Computed values

Crystal; Symmetry; System; Functional; Remark; Electron effective mass [m_e]; measured
Na₂TlInBr₄; No. 74; -; DFT-r2SCAN; -; 0.50; -
AlPSnS; No. 156; -; rev-vdW-DF2; doubtful; 0.17; -
In₃Ga₂AlP₆; No. 6; at 1.5 GPa; DFT-r2SCAN; -; 0.18; -
Pb₃HgSe₂Te₂; No. 166; -; DFT-r2SCAN; -; 0.18; -
C₇H₅Br₂NO₂; No. 2; at 3 GPa; r²SCAN+D3(BJ); doubtful; 5.02; -
silver thiogallate; No. 156; -; DFT-PBEsol; doubtful: the cells may differ in a second way, such as a distortion that only some of them made, so their differences needn't come from the stated change; 0.29; -
Ba₂SbAsO₆; No. 8; -; DFT-PBEsol; -; 0.27; -
ZnSc₂SnN₄; No. 6; on the lattice of ZnGa2SnN4; DFT-r2SCAN; -; 0.26; -
C10H8Cl2F2N2Pt; P-1; at 1.5 GPa; rVV10; -; 1.90; -
chalcopyrite CuBSe2; I-42d; at 12 GPa; DFT-HSE06; -; 0.37; -
3R-MoSe2; R3m; +2% uniaxial strain along [0001]; GFN1-xTB (tight binding); doubtful: it relaxed to a cell whose proportions differ from the given one's by over 8%; 0.94; MoSe2 (1H monolayer, P63/mmc): electron mass 0.8 m_e (monolayer, temperature dependence of Shubnikov-de Haas oscillation amplitude)
Sr₁₂Si₃GeO₄; No. 6; +3% uniaxial strain along [001]; DFT-PBEsol; -; 0.16; -
C₂H₁₈CdN₂O₁₂S₂; No. 2; at 1 GPa; DFT (LDA); -; 1.06; -
Al6Si5; R-3c; +2% uniaxial strain along [0001]; TPSS; -; 0.23; -
TiZrO4; C2/m; +3% uniaxial strain along [001]; DFT (LDA); doubtful; 2.65; -
InSbSSe₂; No. 156; -; r²SCAN+D3(BJ); -; 0.18; -
Ba₃As₂S₈; No. 164; +1.5% biaxial strain in the (0001) plane, other dimensions held; DFT-HSE06; -; 0.43; -
ZrSiC₂; No. 186; -; DFT (LDA); -; 0.21; -
3R-molybdenum disulphide; -; +1.5% shear strain between [1-100] and [0001]; v2-sregTM; doubtful; 0.64; MoS2 (P63/mmc): electron mass 0.85 m_e (approximate, electron-doped surface layer, density of order 1e13 cm-2, ARPES)
Ga₄Al₃N₇; No. 160; -; DFT-HSE06; -; 0.35; -
PtN2; Pa-3; -1.6% biaxial strain in the (001) plane; DFT-HSE06; -; 0.57; -
NaIn₄I₅; No. 166; -; DFT-r2SCAN; -; 0.42; -
zinc-blende cadmium sulphide; No. 216; +2.25% shear strain between [110] and [001]; LDA (VWN); -; 0.09; unstrained CdS (phase not stated): electron mass 0.21 m_e (weighted average over directions)
Sr2HfTiO6; I4/m; +1.5% shear strain between [001] and [110]; DFT-PBEsol; doubtful; 0.76; -